Computed values

1. Ti3Ga5 (Pmmm): HSE06 atomic volume 15 Å3/atom
2. Co3NiSi4 (R3, rhombohedral): r2SCAN atomic volume 11 Å3/atom
3. C (R-3m, rhombohedral): LDA atomic volume 9 Å3/atom [lab value: C (Fd-3m): volume = 5.67 Å³/atom (diffraction)]
4. InAl2P2As (I-4m2): r2SCAN atomic volume 23 Å3/atom